How well do first-principles methods describe Nb5GaSn2 (I4/mcm)?

Band gap. Measurements give 0 eV (a metal, no gap). Calculations give 0.00 eV with r²SCAN+rVV10, 0.00 eV with r2SCAN meta-GGA and 0.00 eV with DFT (PBE).

Volume. Measurements give 18.13 Å³/atom (diffraction). Calculations give 18.56 Å³/atom with DFT (PBE), 18.2 Å³/atom with r²SCAN+rVV10 and 18.35 Å³/atom with r2SCAN meta-GGA.